crystal	space group	case	expt.	theory	result
cobalt phosphoselenide	P21/c	+1.2% isotropic strain within the (100) plane	-	HSE06	calculated Eg^dir 1.518 eV; E(ε) − E(0) 4.537 meV atom⁻¹; average in-plane stress (tensile positive) 4.145 GPa
Ge6Se3SnTe4	R3m	-	-	HSE06	calculated Eg^dir 0.649 eV
coesite (SiO2)	C2/c	+1% biaxial strain in the (100) plane	unstrained SiO2 (P42/mnm): optical gap 8.75 eV (single crystal, 290 K, optical absorption threshold)	HSE06	calculated Eg^dir 7.681 eV; median energy of optical transitions 15.53 eV
hafnium zirconium molybdenum oxide HfZrMo4O16	Pm	under biaxial strain of +1.6% in the (001) plane, other dimensions fixed	-	r2SCAN	calculated Eg^dir 3.829 eV